Calculated properties

Formula; Space group; Case; experiment; Method; Remark; Result
ordered Ge0.5Sn0.5O2; F-43m, No. 216; -; -; PET-OMat-S (machine-learned potential); -; "VRH shear modulus G 17.42 GPa; Young's modulus (Voigt–Reuss–Hill average) 49.10 GPa; c11 101.6 GPa; c12 84.63 GPa; c44 28.10 GPa; Hill-averaged Poisson ratio 0.409"
ordered BaSe0.5S0.5; P4/mmm, No. 123; biaxially strained by +3.6% in the (001) plane; -; DFT (r2SCAN); -; lowest optical phonon frequency at Γ (imaginary shown as negative) 55.53 cm-1
Pd4GeSi3; Pm; -; -; DFT (PBE); doubtful: it includes the strain energy of another functional's geometry; enthalpy of formation -0.47 eV per atom
Ti2SiGe; P21/m; +0.5% biaxial strain in the (001) plane; -; DFT (PBEsol); -; "mean density of states in a window of roughly ±0.4 eV centred on E_F 0.453 states/eV per atom; strain energy per atom 0.649 meV atom⁻¹; direction-averaged in-plane stress σ_ip (positive for tension) 1.299 GPa"
MoS2; -; sheet, +2% uniaxial strain along a shortest lattice vector, other dimensions held; -; REBO (force field); -; "strain energy per atom 5.460 meV atom⁻¹; uniaxial stress as force per unit width (positive for tension) 2.986 N/m"
Y2GeSiO7; Cm, No. 8; -; -; DFT (PBEsol); -; hole eff. mass (directional harmonic avg.) 3.056 m_0
CdAuSb; P4/nmm; at 2 GPa; -; DFT-LDA; -; "lattice constant a 5.009 Å; c lattice constant 5.549 Å; crystallographic density D_x 10.29 g/cc; mean NN distance 2.776 Å; shortest Sb–neighbor distance in the first coordination shell 2.778 Å; longest Sb bond length in the first coordination shell 2.956 Å"
ordered ZrGe0.5Si0.5S; P-4m2, No. 115; biaxially strained by +0.8% in the (001) plane; -; DFT (PBEsol); -; "strain energy per atom 1.964 meV atom⁻¹; direction-averaged in-plane stress σ_ip (positive for tension) 2.324 GPa"
bcc elemental iron; Im-3m, No. 229; biaxially strained by +1.5% in the (111) plane; unstrained Fe (Im-3m): volume = 11.76 Å³/atom (298 K, diffraction); PET-OMat-S (machine-learned potential); -; V/N 11.7 A^3/atom
rock salt tin antimonide; -; +1% uniaxial strain parallel to [001]; -; DFT-LDA; -; "mean density of states in a window of roughly ±0.2 eV centred on E_F 0.441 states/eV per atom; mean Fermi speed 13.63 10⁵ m/s; strain energy per atom 1.087 meV atom⁻¹; axial stress under uniaxial loading (tensile positive) 1.400 GPa"
wurtzite AlN; P63mc; -; AlN (F-43m): highest zone-centre phonon = 646 cm⁻¹ (film, infrared spectroscopic ellipsometry); DFT-LDA; without LO-TO splitting; maximum zone-center phonon frequency (no LO-TO splitting) 731 cm-1
cadmium metasilicate; R-3c, No. 167; -; CdSiO3 (P21/c): band gap = 5.1 eV (powder, 10 K, synchrotron UV-VUV luminescence excitation edge); rSCAN; -; theoretical band gap E_g 3.28 eV
InAl2SbAs2; Imm2, No. 44; -; -; DFT (r2SCAN); -; "crystallographic density D_x 4.571 g/cc; mean NN distance 2.544 Å; lattice constant a 4.212 Å; lattice parameter b 4.240 Å; c lattice constant 17.92 Å; mean bond length between the Sb site and its 4 nearest neighbours 2.701 Å"
dysprosium hafnium oxide (Dy2Hf2O7); Fd-3m, No. 227; +1.5% uniaxial strain parallel to [110]; -; PET-OMat-S (machine-learned potential); -; "strain energy per atom 2.249 meV atom⁻¹; axial stress under uniaxial loading (tensile positive) 3.592 GPa"
Ta2CN; P3m1; -2% biaxial strain in the (0001) plane; -; DFT (PBE); -; theoretical band gap E_g 0.00 eV
Fe-Co-Pd-Ni compound Fe2CoPd2Ni3; C2/m, No. 12; biaxially strained by +0.8% in the (010) plane; -; DFT (PBEsol); doubtful; lattice strain Δd/d_0 of the (010) planes -0.498 %
calcium zirconium tin oxide (Ca3ZrSn2O9); Cmmm, No. 65; -; -; DFT (PBEsol); -; electron band mass 0.31 m_0
Li2MnF4; Cmmm; +2% biaxial strain in the (001) plane, other dimensions held; -; MACE-MPA-0 (machine-learned potential); -; "strain energy per atom 4.122 meV atom⁻¹; direction-averaged in-plane stress σ_ip (positive for tension) 2.603 GPa"
Re-Ru compound ReRu9; P-6m2, No. 187; biaxially strained by +1% in the (0001) plane; -; DFT-LDA; -; "lattice constant a 2.706 Å; c lattice constant 21.01 Å; crystallographic density D_x 13.65 g/cc; mean NN distance 2.614 Å; shortest Re–neighbor distance in the first coordination shell 2.638 Å; longest Re bond length in the first coordination shell 2.706 Å"
RuFeCS; Pmn21, No. 31; -; -; DFT (PBE); -; theoretical band gap E_g 0.00 eV
ordered Sn0.25Ge0.25Si0.5O2; Imm2, No. 44; -; -; DFT-LDA; -; theoretical lowest direct bandgap 2.646 eV
TaNb4N5; C2/m; at 15 GPa; -; DFT (PBEsol); -; mean density of states in a window of roughly ±0.2 eV centred on E_F 0.391 states/eV per atom
NaGaSeTe; -; sheet, in the InGaSeTe lattice; -; DFT (PBEsol); doubtful; workfunction 4.67 eV
wurtzite Si0.5Ge0.5; -; -; -; SevenNet-l3i5 (machine-learned potential); -; bulk elastic modulus 72 GPa